Ti3VMo4Pd4 in I4mm, tetragonal; DFT (PBEsol); volume 14.9 Å³ per atom
TiSiGe in P2/c, monoclinic; PET-MAD-S 1.6 (machine-learned potential); volume 14.8 Å³ per atom
La3YSb4 in Cmmm, orthorhombic; r2SCAN meta-GGA; volume 34.0 Å³ per atom
Au12Zn3Cu in Im-3m, cubic; SG4; volume 16.0 Å³ per atom
Hf6FeAs2 in P-62m, hexagonal; PET-OMat-S (machine-learned potential); volume 18.8 Å³ per atom
Rb2MgFeH6 in P-3m1, trigonal; HSE06 hybrid DFT; volume 15.0 Å³ per atom
Mo2P in I4/mcm, tetragonal; r2SCAN+rVV10; volume 13.9 Å³ per atom
Mn4OsSi in P2/m, monoclinic; r2SCAN meta-GGA; volume 13.3 Å³ per atom
VCr7 in Cmmm, orthorhombic; DFT (PBEsol); volume 11.3 Å³ per atom
SrRu2SiP in I4mm, tetragonal; r2SCAN meta-GGA; volume 18.0 Å³ per atom
ScAl2In3N6 in P31m, trigonal; PET-MAD-S 1.6 (machine-learned potential); volume 13.5 Å³ per atom
ThPo2Br2 in C2/m, monoclinic; PET-MAD-S 1.6 (machine-learned potential); volume 36.4 Å³ per atom
ordered Cs2PbCl2I1.5Br0.5 in Amm2, orthorhombic; HSE06 hybrid DFT; volume 44.6 Å³ per atom
Ti8Cd3Cu in C2/m, monoclinic; PET-MAD-S 1.6 (machine-learned potential); volume 17.4 Å³ per atom
FeTa2O6 in C2/m; MACE-MPA-0 (machine-learned potential); volume 12.9 Å³ per atom; vs expt.: FeTa2O6 (P42/mnm): volume 11.52 Å³/atom (diffraction)
GaAl2As3 in P3m1, trigonal; MACE-MPA-0 (machine-learned potential); volume 23.5 Å³ per atom
ordered Ba1.5Sr1.5Mg in Immm, orthorhombic; r2SCAN meta-GGA; volume 50.5 Å³ per atom
Ru2NiAl3 in P4/mmm, tetragonal; r2SCAN+rVV10; volume 12.7 Å³ per atom
TaNbPdS6 in Cm, monoclinic; r2SCAN+D3(BJ); volume 19.3 Å³ per atom
1T-Ta2CS2; rVV10; volume 16.4 Å³ per atom
MgCd2S2Te in Cm, monoclinic; r2SCAN meta-GGA; volume 27.6 Å³ per atom
ZnAlInSiN4 in I-4, tetragonal; r2SCAN meta-GGA; volume 11.5 Å³ per atom
antiferroelectric NaCN; PET-OMat-S (machine-learned potential); volume 16.7 Å³ per atom
La3Ni2N3P2 in I4/mmm, tetragonal; DFT (PBEsol); volume 15.1 Å³ per atom